First-principles data

* wurtzite ZnSe (P63mc), -0.75% biaxial strain in the (0001) plane: DFT-PBEsol (remark: without LO-TO splitting) highest-frequency Γ mode without LO–TO splitting 215 cm^-1; vs lab value: unstrained ZnSe (zinc blende, F-43m): highest zone-centre phonon 205 cm⁻¹ (powder, 300 K, Raman scattering)
* Fe2Co5Ni (P4/mmm): DFT-r2SCAN electronic density of states near the Fermi level (within about 0.2 eV) 0.855 states/eV per atom, spin polarization near EF -71.75 %, maximum local spin moment 2.751 Bohr magnetons
* HfZr3Au6In6 (I-42m), -2.4% biaxial strain in the (001) plane, other dimensions held: DFT-PBE average nearest-neighbor distance 2.968 Å, shortest In–neighbor distance in the first coordination shell 2.962 Å, maximum first-shell In–neighbour separation r_max 3.082 Å
* HfCrN2 (P-6m2): DFT-r2SCAN (remark: doubtful: it includes the strain energy of another functional's geometry) ΔEf -0.88 eV/atom